DFT results

## I2 O1 Pa1 in R3m
r2SCAN+rVV10 results
remark: the magnetic order is undecided
largest atomic moment: 0.64 μB
magnetisation: 0.11 T
lead of parallel spins over the best other order: 0.0 meV per magnetic atom

## Ag1 Cs1 O8 Se2 in C2/m
HSE06 results
calculated band gap: 2.1 eV

## tetradymite-type Sb₂Te₂Se
HSE06 results
calculated band gap: 0.4 eV
expt.: band gap = 0.34 eV (296 K, optical transmission)

## O3 Sr1 Zn2 in Pmn2₁
an optimally tuned hybrid (PBE-based, with a spin-orbit correction) results
calculated excess of the least direct gap over the band gap, by the optimally tuned hybrid: 0.00 eV

## (112̄0) C3 Co1 N3 Sr3 surface in P6₃/m, spin-unpolarized
r2SCAN results
surface energy: 0.7 J/m²

## In4Se3 in Pnnm
r2SCAN's bands fitted to HSE06's (with spin-orbit coupling) results
band gap of the bands used, in HSE06 with spin-orbit coupling: 0.59 eV

## In1 Se1 in I4/mmm
HSE06+D3 results
volume: 24 Å³ per atom

## GdVO4 in I41/amd
Boltzmann equation in r2SCAN+U results
remark: without scattering by spins
ratio of the lattice thermal conductivity in r2SCAN+U at 300 K in the best direction to that in the worst: 1.24
lattice thermal conductivity in r2SCAN+U at 300 K in the worst direction: 7.48 W/(m K)
mean lattice thermal conductivity at 300 K by the Boltzmann equation in r2SCAN+U: 8.08 W/(m K)
expt.: thermal conductivity = 12.3 W/(m K) (zircon, single crystal, along c, 300 K, undoped)

## Cu7 Nb6 in R3̄m
r2SCAN results
volume: 14 Å³ per atom

## Hf1 Sb1 Sc1 in P4/nmm
r2SCAN, intrinsic part, bands filled at 300 K results
spin Hall conductivity in r2SCAN with the spin along its own flow: 50 ħ/e S/cm
spin Hall conductivity in r2SCAN: -53 ħ/e S/cm

## Fe1 Sb1 Zr1 in F4̄3m
r2SCAN results
energy of formation: -0.4 eV per atom

## (001) Ga1 S2 surface in P1̄
r2SCAN+D4 results
surface energy: 0.3 J/m²